Simulation summary

Formula & Symmetry & Case & measured & Theory & Remark & Result \\
\hline
Ta$_{6}$PdGa & Pm$\bar{3}$, No. 200 & - & - & PET-OMat-S (machine-learned potential) & - & volume 17 Å³ per atom \\
ordered W$_{0.5}$Mo$_{0.5}$O$_{2}$ & Amm2, No. 38 & - & - & r²SCAN+rVV10 & doubtful & effective mass of electrons 0.62 mₑ \\
Co$_{2}$Pt & P$\bar{3}$m1, No. 164 & +2% biaxial strain in the (0001) plane & - & DFT (PBEsol) & - & unit-cell parameter a 2.667 Å; lattice parameter c 6.140 Å; D$_{calc}$ 13.74 g/cm3; mean nearest-neighbour (NN) spacing 2.480 Å; minimum first-shell distance around Co 2.398 Å; longest Co–X distance (X = first-shell neighbor) 2.667 Å \\
MgHf$_{3}$N & Pm$\bar{3}$m, No. 221 & - & - & PET-OMat-S (machine-learned potential) & - & lowest Γ-point phonon frequency excluding acoustic modes (imaginary reported as negative) 123.8 cm⁻¹ \\
K$_{2}$BaIrO$_{4}$ & I$\bar{4}$m2, No. 119 & - & - & DFT (PBEsol) & - & largest atomic spin magnetic moment 1.104 μ_B \\
Ba2ZnF6 & I4/mmm & - & - & hybrid DFT (HSE06) & - & theoretical E$_{g}$ (direct) 8.081 eV \\
Sr4AuIn3 & Pmm2 & - & - & vdW-DF2 & - & formation enthalpy -0.6 eV atom⁻¹ \\
Fe3Sn2 & R-3m & - & - & PBEsol+DMFT & - & largest long-lived d-shell local moment in the paramagnetic state 1.503 μ_B; largest instantaneous d-shell magnetic moment 2.174 μ_B; quasiparticle mass renormalization 3.668 \\
Sc$_{5}$PdIn$_{4}$ & P4/mmm, No. 123 & - & - & HISS & doubtful: the average over energy may be far from the value at the Fermi level itself, and can even change the other way & DOS within ~0.2 eV of E$_{F}$ 0.477 states/eV per atom \\
anatase TiO$_{2}$ & - & - & - & DFT (PBEsol) & - & median optical transition energy 5.372 eV \\
BaMnNiP$_{2}$ & I$\bar{4}$m2, No. 119 & +3% shear strain between [001] and [100] & - & DFT (PBEsol) & - & DOS within ~0.2 eV of E$_{F}$ 0.522 states/eV per atom; total energy per atom referenced to zero strain 2.774 meV per atom; τ 1.688 GPa \\
CaAu$_{2}$GeS$_{2}$Se$_{2}$ & C2, No. 5 & - & - & MACE-MPA-0+D3(BJ) (machine-learned potential) & without LO-TO splitting & top zone-centre optical mode 335 cm⁻¹ \\
RuIr2Ge & Fm-3m & - & - & DFT-LDA & - & formation enthalpy 0.4 eV atom⁻¹ \\
RuSn$_{2}$ & Fm$\bar{3}$m, No. 225 & - & RuSn2 (I4/mcm): volume = 19.37 Å³/atom (diffraction) & hybrid DFT (HSE06) & - & volume 21 Å³ per atom \\
CuSnCl$_{3}$ & Pm, No. 6 & - & - & SOGGA & - & volume 26 Å³ per atom \\
ordered Ti$_{0.5}$Zr$_{0.5}$S$_{1.75}$Se$_{0.25}$ & P3m1, No. 156 & on the lattice of Hf2Zr2S7Se & - & HSE06+D3(BJ) & - & theoretical band-gap energy 0.9 eV \\